formula	space group	system	experiment	theory	remark	result
CoFe2Cu2	P2/m	-	-	MS-B86bl	-	magnetization M 1.46 μB per atom
Zr2Au3Ag	P4mm	-	-	DFT-LDA	-	computed energy band gap 0.00 eV
Hf4RuAl	I422	-	-	r2SCAN meta-GGA	without LO-TO splitting	highest Γ-point phonon frequency 350 cm⁻¹
In5SnSb3Te	P1	-1.2% [010] uniaxial strain	-	PET-OMat-S (machine-learned potential)	-	V/N 37.0 Å^3/atom
MgCd2ZnO4	R3m	+1.8% shear strain between [0001] and [11-20]	-	HSE06 hybrid DFT	-	average nearest-neighbour interatomic distance 2.041 Å; minimum first-shell distance around O 1.946 Å; maximum first-shell O–neighbour separation r_max 2.196 Å
Ag2SiS3	Cc	-1% uniaxial strain along [010]	-	HISS	-	computed energy band gap 3.11 eV
RhBr3	C2/m	4 GPa	-	PBEsol+DMFT	-	long-time d-shell moment in the paramagnet (maximum over sites) 0.000 μB; max. instantaneous d moment 1.130 μB
Ba2WO5	Pnma	+2.4% [100] uniaxial strain	unstrained Ba2WO5 (Pnma): band gap 3.9 eV (powder, UV-vis diffuse reflectance)	DFT (PBEsol)	-	computed smallest direct gap 2.968 eV
Zr2SiPTe2	P-4m2	-	-	rVV10	-	E_f -0.82 eV/atom
FeB-type MnB	-	+1% (100) biaxial strain	-	r2SCAN meta-GGA	-	lowest Γ-point phonon frequency excluding acoustic modes (imaginary reported as negative) 247.6 cm⁻¹
rocksalt BaTe	-	0.5 GPa	-	r2SCAN meta-GGA	-	computed energy band gap 1.97 eV
Cs2MgIBr3	Immm	-	-	PET-OMAD-S (machine-learned potential)	-	Hill shear modulus 7.01 GPa; E_Hill 18.34 GPa; frequency of the highest optical mode at Γ in the computed cell 220.5 cm⁻¹; energy of mixing ΔE_mix (reference states: Cs2MgBr4 and Cs2MgI4, both in space group I4/mmm) 26.38 meV per atom; Poisson's ratio νH in the Hill approximation 0.309; longitudinal wave speed cL in a polycrystal 2.501 km/s